ordered WS1.5Te0.5 (space group P2/m), two-dimensional structure, 1 layer / r2SCAN+D3(BJ) / enthalpy of formation -0.7 eV per atom
InPtMg2Sr (space group I4mm) / r2SCAN+SOC (remark: doubtful: it includes the strain energy of another functional's geometry) / enthalpy of formation -0.6 eV per atom
ordered Mg0.5Zn0.5S (space group Pmc21) / r2SCAN+D3(BJ) (remark: doubtful: it includes the strain energy of another functional's geometry) / enthalpy of formation -1.3 eV per atom
Ga4Ir2Sc3 (space group C2/m) / r2SCAN meta-GGA / enthalpy of formation -0.9 eV per atom
Hf3Se2 (space group I4/mmm), sheet, 1 layer / MS0 (remark: doubtful: it includes the strain energy of another functional's geometry) / enthalpy of formation -0.9 eV per atom
Sn2AlNb5 (space group I4/mcm) / DFT (PBEsol) / enthalpy of formation -0.3 eV per atom
Zr4N3O (space group Cmmm) / SevenNet-0 (machine-learned potential) / enthalpy of formation -1.8 eV per atom
Al2In4P3Sb3 (space group R3) / MS0 (remark: doubtful: it includes the strain energy of another functional's geometry) / enthalpy of formation -0.2 eV per atom
scheelite-type RuKO4 / MACE-MPA-0 (machine-learned potential) / enthalpy of formation -1.3 eV per atom
ZrTeS4 (space group P2/m) / rVV10 / enthalpy of formation -0.9 eV per atom
beta-Cu4Ti / BEEF-vdW (remark: doubtful: it includes the strain energy of another functional's geometry) / enthalpy of formation 0.0 eV per atom; vs measured: formation enthalpy -27.65 kJ/mol (calorimetry)
MoBrCl3 (space group C2/m) / rVV10 / enthalpy of formation -1.0 eV per atom
beta-NaFeO2-type CdGeN2 / HSE06 hybrid DFT / enthalpy of formation 0.0 eV per atom
MoPtPd (space group Imm2) / r2SCAN+SOC (remark: doubtful: it includes the strain energy of another functional's geometry) / enthalpy of formation -0.3 eV per atom
TiBaO3 (space group C2221) / r2SCAN+D3(BJ)-ATM / enthalpy of formation -3.4 eV per atom; vs measured: TiBaO3 (P4mm): formation enthalpy -394.8 kcal/mol
MoNbO5 (space group P4/nmm) / DFT (PBEsol) / enthalpy of formation -2.3 eV per atom
Pt2BaSb2 (space group C2/m) / HSE06 hybrid DFT (remark: doubtful: it includes the strain energy of another functional's geometry) / enthalpy of formation -0.9 eV per atom
GaSc2YO (space group Cmcm) / DFT (PBEsol) / enthalpy of formation -1.5 eV per atom
Ta2IrRu5Si4 (space group I4/mmm) / OFR2 / enthalpy of formation -0.5 eV per atom
Cd2Si2AsP3 (space group C2) / PET-OMAD-S (machine-learned potential) / enthalpy of formation -0.2 eV per atom
SnGe3 (space group R3m) / r2SCAN meta-GGA / enthalpy of formation 0.1 eV per atom
Zr2MoB6 (space group P6/mmm) / SG4 (remark: doubtful: it includes the strain energy of another functional's geometry) / enthalpy of formation -0.8 eV per atom
MgCaC3 (space group Pmn21) / HSE06 hybrid DFT / enthalpy of formation 0.0 eV per atom
Ni4Co2Fe3Mn3 (space group P4mm) / r2SCAN meta-GGA (remark: doubtful: it includes the strain energy of another functional's geometry) / enthalpy of formation 0.1 eV per atom